First-principles data

compound & symmetry & system & functional & volume [Å³ per atom] & measured \\
\hline
C24H18N6 & P-1 & 0.5 GPa & rVV10 & 9 & C24H18N6 (P-1) at ambient pressure: volume 10.20 Å³/atom (298 K, diffraction) \\